revPBE gives AlCMn₃ (space group Pm3̄m) (uniaxial strain ε = -0.8% along [110]) a total magnetic moment per atom of 0.78 μB/atom. In the lab, AlCMn3 (Pm-3m) shows a net moment of 0.72 μB/atom (extrapolated to 0 K, from the saturation magnetisation, on an induction-melted alloy).

BLYP predicts that Nb₂O₈TaV (space group P2/m) (uniaxial strain ε = -1% along [100]) (remark: doubtful) has a total magnetic moment per atom of 0.22 μB/atom.

DFT (r2SCAN) predicts that S₄VW (space group P6̄m2) has a total magnetic moment per atom of 0.16 μB/atom.

DFT (LDA) predicts that AlGeNd (space group I4₁md) has a total magnetic moment per atom of 1.16 μB/atom. When it is measured, the saturation moment per atom is 0.9367 μB (tetragonal LaPtSi type, 1.8 K, high-field magnetisation).